1. Sc2CuS3Se (P-6m2), -1.5% strain applied along the [11-20] axis: PBE+D3(BJ) DOS within ~0.2 eV of EF 0.324 states/eV per atom, spin polarisation of the electronic states near the Fermi level -42.77 %, largest on-site spin moment 0.145 μB, elastic strain energy 1.316 meV atom⁻¹, σ_uniaxial (tensile > 0) -1.364 GPa
2. ordered Ta0.5Nb0.5MoS4 (Imm2), (010)-plane biaxial strain: -1%: PBE+D3(BJ) distance from Ta to its farthest first-shell neighbor 2.443 Å, strain component in the direction normal to (010) 0.266 %
3. BiScSTe2 (R3m): DFT-LDA arithmetic mean of the Voigt and Reuss shear moduli 29.57 GPa, Hill-averaged Young's modulus 73.80 GPa, C11 94.70 GPa, C12 27.61 GPa, C13 31.02 GPa
4. corundum-type In2O3 (R-3c): DFT (PBEsol) V/N 12.8 Å^3/atom [observed: volume = 12.61 Å³/atom (diffraction)]
5. ordered Hf0.375Ti0.625Si (Pmm2), at p = 5 GPa: r2SCAN+rVV10 DOS within ~0.4 eV of EF 0.454 states/eV per atom
6. Mn3Pt (P63/mmc), +4.5% strain applied along the [1-100] axis: DFT (PBE) DOS at the Fermi level 0.521 states/eV per atom
7. Co2NiGe6 (P-3m1), at p = 12 GPa: SCAN DOS within ~0.2 eV of EF 0.235 states/eV per atom
8. Hf3SnSe2S6, 2D sheet, +0.75% in-plane biaxial strain: DFT (PBEsol) work function φ 6.24 eV